Task: estimate the r2SCAN result for monoclinic Nb4As3N (C2).
Answer: crystallographic density D_x 7.894 g/cm³, mean NN distance 2.456 Å, unit-cell parameter a 4.743 Å, length of lattice vector b 11.45 Å, c lattice constant 4.729 Å and cell angle beta (conventional cell) 91.23 °

Task: estimate the LDA result for orthorhombic BaI2 (Pnma).
Answer: crystallographic density D_x 5.617 g/cm³, mean NN distance 3.417 Å, unit-cell parameter a 8.643 Å, length of lattice vector b 5.123 Å, c lattice constant 10.45 Å and average bond length from I to its 12 closest atoms 3.872 Å
Experiment gives BaI2 (Pnma) a density of 5.15 g/cm³ (orthorhombic, 298 K) and a = 8.922, b = 5.304, c = 10.695 Å (diffraction, on the paper's own axes).

Q: What does PBEsol give for orthorhombic ordered Al0.25In0.5Ga0.25Te (I222)?
A: The crystallographic density D_x is 6.181 g/cm³, the mean NN distance is 2.863 Å, the unit-cell parameter a is 6.861 Å, the length of lattice vector b is 8.059 Å, the c lattice constant is 8.132 Å and the average bond length from In to its 4 closest atoms is 3.103 Å.

Task: estimate the PBEsol result for triclinic Ti3GeN4O2 (P1).
Answer: crystallographic density D_x 3.176 g/cm³, mean NN distance 1.824 Å, unit-cell parameter a 5.355 Å, length of lattice vector b 5.802 Å, c lattice constant 5.828 Å and average bond length from Ti to its 4 closest atoms 1.884 Å

Task: estimate the PBEsol result for trigonal MgSnPbBr6 (P312).
Answer: crystallographic density D_x 4.917 g/cm³, mean NN distance 2.759 Å, unit-cell parameter a 7.168 Å, c lattice constant 6.297 Å, average bond length from Sn to its 6 closest atoms 2.962 Å and average bond length from Pb to its 6 closest atoms 3.005 Å

Task: estimate the PBE+D3(BJ) result for monoclinic WReS2Te2 (Pm).
Answer: crystallographic density D_x 9.218 g/cm³, mean NN distance 2.498 Å, unit-cell parameter a 5.780 Å, length of lattice vector b 3.310 Å, c lattice constant 12.98 Å and cell angle beta (conventional cell) 91.40 °

Q: What does r2SCAN give for monoclinic Ge4Bi3SbTe10 (Pm) (remark: doubtful: the k-mesh, or the interpolation on it, may be too coarse)?
A: The crystallographic density D_x is 6.419 g/cm³, the mean NN distance is 2.845 Å, the unit-cell parameter a is 9.770 Å, the length of lattice vector b is 6.050 Å, the c lattice constant is 10.14 Å and the cell angle beta (conventional cell) is 92.42 °.

Q: What does PBEsol give for Ba2Sn2HfZr3O12 (Cm)?
A: The crystallographic density D_x is 6.632 g/cm³, the mean NN distance is 2.153 Å, the unit-cell parameter a is 8.391 Å, the length of lattice vector b is 8.306 Å, the c lattice constant is 9.301 Å and the cell angle beta (conventional cell) is 116.7 °.

Task: estimate the PBEsol result for orthorhombic ordered Ga0.5Al0.5As0.5P0.5 (Pmc2_1).
Answer: crystallographic density D_x 3.913 g/cm³, mean NN distance 2.382 Å, unit-cell parameter a 3.926 Å, length of lattice vector b 6.788 Å, c lattice constant 6.451 Å and average bond length from As to its 4 closest atoms 2.448 Å

Task: estimate the PBEsol result for chalcopyrite AgGaTe2.
Answer: crystallographic density D_x 6.024 g/cm³, mean NN distance 2.663 Å, unit-cell parameter a 6.270 Å, c lattice constant 12.14 Å and average bond length from Ga to its 4 closest atoms 2.638 Å
When AgGaTe2 (I-42d) is measured, the density is 6.05 g/cm³ (chalcopyrite, X-ray) and a = 6.301, c = 11.96 Å (chalcopyrite, 298 K).

Q: What does PBEsol give for trigonal InAl2P3 (P3m1)?
A: The crystallographic density D_x is 3.289 g/cm³, the mean NN distance is 2.396 Å, the unit-cell parameter a is 3.954 Å, the c lattice constant is 19.52 Å and the average bond length from P to its 4 closest atoms is 2.429 Å.

Q: What does PBEsol give for rhombohedral ordered Cd0.5Hg0.5Te0.125S0.375Se0.5 (R3m)?
A: The crystallographic density D_x is 6.652 g/cm³, the mean NN distance is 2.594 Å, the unit-cell parameter a is 8.595 Å, the c lattice constant is 20.98 Å, the average bond length from S to its 4 closest atoms is 2.563 Å and the average bond length from Te to its 4 closest atoms is 2.761 Å.